DFT (PBEsol) gives monoclinic palladium platinum telluride Pd5Pt3Te12 (Pm, monoclinic) a mass density of 9.489 g/cm^3, a mean nearest-neighbor separation of 2.654 Å, a lattice constant a of 6.959 Å, a lattice parameter b of 4.021 Å, a lattice parameter c of 16.72 Å and a conventional unit cell angle β of 97.98 °.
rev-vdW-DF2 gives the neutral Bi vacancy (V(Bi)) in hexagonal Ba-Ag-Bi compound BaAgBi (P-6m2, hexagonal) (24 atoms per supercell, pure elements as reference) (remark: doubtful: it includes the strain energy of another functional's geometry) a defect formation enthalpy ΔHf of 2.34 eV.
SOGGA11 gives a Mn dopant on a Ni site (Mn(Ni)) in orthorhombic magnesium nickel oxide MgNiO2 (Pmmm, orthorhombic) (1 out of 8) (remark: doubtful: it includes the strain energy of another functional's geometry) a substitutional energy of -1.43 eV.
r2SCAN meta-GGA predicts that Ga4NPAs2 (Amm2) has a lattice constant a of 3.773 Å, a lattice parameter b of 7.545 Å and a lattice parameter c of 10.67 Å.
DFT (PBEsol) gives tetragonal LaRh2SbAs(100) surface (P4/nmm, tetragonal) (6.6 Å thick film) an electron work function of 4.00 eV.
HSE06 hybrid DFT predicts that a Pd dopant on a Ni site (Pd(Ni)) (4-fold site) in orthorhombic calcium rhodium nickel antimonide Ca2RhNi3Sb4 (C222, orthorhombic) (1 out of 9) has a substitutional energy of -0.94 eV.
DFT (PBEsol) gives monoclinic InSbTe4 (C2/m, monoclinic) a mean atomic volume of 30.0 Å³ per atom.
r2SCAN meta-GGA predicts that a Cu dopant on a Rh site (Cu(Rh)) in cubic Ti-V-Rh-Ga compound TiVRhGa (F-43m, cubic) (1 out of 8) has a lattice constant a of 6.135 Å, an average nearest-neighbor distance at the 8-coordinate dopant site of 2.633 Å and a relative change in volume per atom of 0.159 %.
When CuGeO3 (Pmma) is measured, the optical gap is 3.5 eV (roughly, at an unstated temperature, from the absorption edge). LC-ωPBE gives orthorhombic copper germanate (Pmma, orthorhombic) (remark: not the ground state) a calculated maximum bandgap in the neighbourhood of the Fermi energy of 8.546 eV, a calculated HOMO-LUMO gap of 8.546 eV and a maximum local spin moment of 0.770 μ_B.
HSE06 hybrid DFT gives ZrRh (Cmcm) a formation energy per atom of -1.03 eV per atom.
r2SCAN meta-GGA predicts that a neutral Pd antisite on the Nb site (Pd(Nb)) (8-fold site) in tetragonal Ta-Nb-Pd compound Ta5Nb4Pd (P4/mmm, tetragonal) (supercell size: 40 atoms) has a mean radial displacement of the defect's first coordination shell (positive outward) of 0.004 Å and a largest displacement of a host atom of 0.032 Å.
DFT-LDA predicts that monoclinic gallium niobate(001) surface (P2/c, monoclinic) (12.4 Å thick film) has a calculated Eg^dir of 2.658 eV.
HSE06 hybrid DFT predicts that a Ga dopant on a Si site (Ga(Si)) (site 2 of 3) in trigonal VSiC2 (P3m1, trigonal) (1 out of 12) has a D(E) averaged from about 0.4 eV below to about 0.4 eV above EF of 0.225 states/eV per atom.
HSE06 hybrid DFT gives a neutral H interstitial (H(i)) in orthorhombic niobium tungsten molybdenum silicide Nb2WMoSi8 (Cmm2, orthorhombic) (36 atoms per supercell, pure elements as reference) (remark: doubtful: it includes the strain energy of another functional's geometry) a defect formation enthalpy ΔHf of 0.42 eV.
DFT (PBEsol) predicts that a slab cut parallel to the (100) plane of Ti-Co-Pt-Ga compound TiCoPtGa (thickness t ≈ 10 Å) has a D(E) averaged from about 0.2 eV below to about 0.2 eV above EF of 0.716 states/eV per atom.
OFR2 predicts that Ca substituting for Sc in K2ScRuO6 (Fm-3m) (1 in 4) has a D(E) averaged from about 0.4 eV below to about 0.4 eV above EF of 0.390 states/eV per atom.
HISS gives the neutral P vacancy (V(P)) (site 1 of 7) in trigonal tantalum tungsten molybdenum phosphide Ta3W2Mo2P7 (P3m1, trigonal) (supercell size: 42 atoms) a D(E) averaged from about 0.4 eV below to about 0.4 eV above EF of 0.317 states/eV per atom.
HSE06 hybrid DFT gives hexagonal Hf-Rh-Pd-Al compound Hf3RhPd2Al3(10-10) surface (P-62m, hexagonal) (12.4 Å thick film) (remark: doubtful: it includes the strain energy of another functional's geometry) a surface energy γ of 2.10 J/m².
MACE-MPA-0 (machine-learned potential) predicts that a Ta dopant on an Al site (Ta(Al)) (6-fold site) in trigonal Pt-Al compound Pt2Al3 (P-3m1, trigonal) (1 out of 18) has a substitutional energy of 2.01 eV.
r2SCAN meta-GGA gives a Ga dopant on a Pd site (Ga(Pd)) in B2 PdAl (Pm-3m, cubic) (dopant: Ga, 25%) a lattice constant a of 3.079 Å, an average nearest-neighbor distance at the 8-coordinate dopant site of 2.687 Å and a relative change in volume per atom of 2.701 %.
r²SCAN+D3(BJ)-ATM predicts that a neutral Au-on-I antisite (site 1 of 2) in RbAuI4O12 (C2) (36-atom cell) has a total magnetic moment per cell of 2 μ_B and a maximum local spin moment of 0.795 μ_B.
HSE06 hybrid DFT predicts that a Se dopant on a Mg site (Se(Mg)) (6-fold site) in orthorhombic magnesium orthosilicate (Cmc21, orthorhombic) (1 out of 20) has a lattice constant a of 2.762 Å, a lattice parameter b of 9.419 Å, a lattice parameter c of 9.534 Å, an average nearest-neighbor distance at the 6-coordinate dopant site of 2.289 Å and a relative change in volume per atom of 2.507 %.
DFT-LDA gives monoclinic AlInB4N2Sb4 (Cm, monoclinic) (remark: doubtful: the average over energy may be far from the value at the Fermi level itself, and can even change the other way) a D(E) averaged from about 0.4 eV below to about 0.4 eV above EF of 0.116 states/eV per atom.
HSE06 hybrid DFT gives monoclinic calcium metaniobate(010) surface (C2/m, monoclinic) (5.7 Å thick film) a calculated Eg^dir of 5.082 eV.